{"formula": "tetragonal NiMn", "sg": "P4/mmm", "xc": "AM05", "volume [Å³/atom]": 11.0, "experiment": "volume = 11.89 Å³/atom (diffraction)"}